crystal, space group, lab value, method, average volume per atom [Å^3/atom]
GaP, Cmc2_1, GaP (F-43m): volume 20.24 Å³/atom (diffraction), r2SCAN, 20.2
AlTa2V3, R-3m, -, BEEF-vdW, 15.3
At2Cl2Cs2Pb, I4/mmm, -, HSE12s, 46.2
Sc4PSe3, Pm-3m, -, WC, 19.2